First-principles data

[r2SCAN meta-GGA] ordered Hf0.75Zr0.25O2 (Cmmm, #65), 5 GPa: d_max from Zr to its first coordination shell = 2.187 Å, dilatation ΔV/V = -1.748 %
[DFT (PBEsol)] rutile-type ZrO2: volume = 12.7 Å³/atom [measured: ZrO2 (P21/c): volume 11.73 Å³/atom (298 K, diffraction)]
[DFT (PBEsol)] TaVSe5 (I4mm, #107): N(E) within ~0.2 eV of EF = 0.671 states/eV per atom
[DFT (PBE)] rocksalt YN (Fm-3m, #225): lattice parameter a = 4.896 Å, crystal density = 5.823 g/cc, average nearest-neighbor distance = 2.448 Å, shortest N–neighbor distance in the first coordination shell = 2.448 Å, d_max from N to its first coordination shell = 2.448 Å [measured: a = 4.877 Å (NaCl type, 296 K), density 5.89 g/cm³ (X-ray density)]
[DFT (PBE)] ordered Al0.5Ga1.5O3 (Cm, #8): Al-site bond length averaged over the 6 nearest neighbours = 1.960 Å
[DFT (PBEsol)] ReMoTe4, isolated sheet: WF = 4.35 eV
[DFT (PBEsol)] ordered PtPdGe0.5Si1.5 (Pm, #6), uniaxial strain ∥ [001]: -3%: volume = 14.9 Å³/atom
[SevenNet-0 (machine-learned potential)] ordered ScGa0.5Al0.5O3 (R3, #146): compression modulus = 178 GPa
[DFT-LDA] ordered In0.5Ga0.5S, isolated sheet, using the InGaSe2 cell parameters (remark: doubtful): ionization energy = 6.39 eV
[vdW-DF-cx] PtPdGeSi (Pm, #6), +3% biaxial strain parallel to (010), zero out-of-plane strain: N(E) within ~0.2 eV of EF = 0.271 states/eV per atom
[DFT (PBEsol)] ordered Mg0.5Cd0.5Te (P3m1, #156): lowest Γ-point phonon frequency excluding acoustic modes (imaginary reported as negative) = 31.36 1/cm
[DFT (PBEsol)] ZnSe (P6_3mc, #186): crystal density = 5.339 g/cc, average nearest-neighbor distance = 2.442 Å, lattice parameter a = 3.987 Å, c = 26.08 Å, Se-site bond length averaged over the 4 nearest neighbours = 2.443 Å [measured: ZnSe (F-43m): density 5.27 g/cm³ (Irtran 4)]
[PBE0@PBE] 4H-SiC (P63mc), -1% biaxial strain in the (11-20) plane: computed energy band gap = 3.78 eV [measured: unstrained SiC (4H, P63mc): band gap 3.3 eV (approximate)]
[PET-OMat-S (machine-learned potential)] YTi2Si2 (P-3m1): compression modulus = 79 GPa
[DFT (PBE)] CsRbSnCl6 (F-43m, #216): lowest Γ-point phonon frequency excluding acoustic modes (imaginary reported as negative) = 25.05 1/cm, ε∞ (isotropic average) = 2.713, directionally averaged long-wavelength refractive index = 1.647, ne − no = 0.000
[SCAN] AuSn8Sb (C222, #21), -2.4% biaxial strain parallel to (001), zero out-of-plane strain (remark: doubtful: the k-mesh, or the interpolation on it, may be too coarse): N(E) within ~0.2 eV of EF = 0.481 states/eV per atom
[DFT (PBEsol)] Fe6CoPt (P4/mmm, #123), +3% biaxial strain parallel to (001), zero out-of-plane strain: average nearest-neighbor distance = 2.512 Å, shortest Fe–neighbor distance in the first coordination shell = 2.492 Å, d_max from Fe to its first coordination shell = 3.023 Å
[SevenNet-l3i5 (machine-learned potential)] ordered Li0.5Na1.5O (R-3m, #166): elastic stiffness c11 = 45.90 GPa, elastic stiffness c12 = 22.27 GPa, elastic stiffness c13 = 25.44 GPa, elastic stiffness c33 = 40.32 GPa, elastic stiffness c44 = 2.17 GPa
[revTPSS] Cr4AlSnC2 (P-6m2), -2.4% biaxial strain in the (0001) plane: N(E) within ~0.2 eV of EF = 0.827 states/eV per atom, spin polarisation of the electronic states near the Fermi level = -12.02 %, max. atomic spin moment ms = 0.555 Bohr magnetons
[DFT (PBEsol)] Zr5CN4 (R-3m, #166), under biaxial strain of +1.6% in the (10-10) plane: lattice parameter a = 3.224 Å, c = 40.20 Å, crystal density = 7.119 g/cc, average nearest-neighbor distance = 2.280 Å, shortest C–neighbor distance in the first coordination shell = 2.289 Å, d_max from C to its first coordination shell = 2.309 Å
[DFT (PBEsol)] α-cristobalite SiO2 (P4_32_12, #96) (remark: doubtful): volume = 14.6 Å³/atom [measured: volume 14.35 Å³/atom (diffraction)]
[PBE+D3(BJ)] ordered MoS0.5SeTe0.5 (P3m1, #156), under biaxial strain of -0.8% in the (0001) plane: volume = 19.8 Å³/atom
[HSE06@PBE] SnSe2 (Ibam, #72), under uniaxial strain of +1.5% in the [100] direction, other dimensions fixed: computed energy band gap = 2.20 eV [measured: unstrained SnSe2 (phase not stated): band gap 1.0 eV (indirect, bulk)]
[PET-OMat-S (machine-learned potential)] Ru3HgC (Pm-3m, #221): arithmetic mean of the Voigt and Reuss shear moduli = 111.4 GPa, VRH Young's modulus = 287.1 GPa, elastic stiffness c11 = 420.9 GPa, elastic stiffness c12 = 130.1 GPa, elastic stiffness c44 = 93.09 GPa